With r²SCAN, we obtain for MnCoGe2 (P63/mmc, No. 194) an average volume per atom of 13.8 Å^3/atom.

With r²SCAN, we obtain for PdCuC (Cmcm, No. 63) an average volume per atom of 11.9 Å^3/atom.

With r2SCAN+U+rVV10, we obtain for CoMoF7 (P-1, No. 2) an average volume per atom of 14.1 Å^3/atom.

Calculations on Cu4SnO4 (Immm, No. 71) with r2SCAN+rVV10 yield an average volume per atom of 12.9 Å^3/atom.

With r²SCAN, we obtain for YNiPt (Imma, No. 74) an average volume per atom of 16.9 Å^3/atom.

Calculations on Ag2SiO5 (I41/a, No. 88) with r²SCAN yield an average volume per atom of 12.7 Å^3/atom.

With r²SCAN, we obtain for ruthenium(VIII) oxide (C2/c, No. 15) (no spin) an average volume per atom of 15.6 Å^3/atom.

Measurements on Y2O3 (Ia-3) find a volume of 15.07 Å³/atom (298 K, diffraction). Calculations on yttrium(III) oxide (R3, No. 146) with r²SCAN yield an average volume per atom of 17.9 Å^3/atom.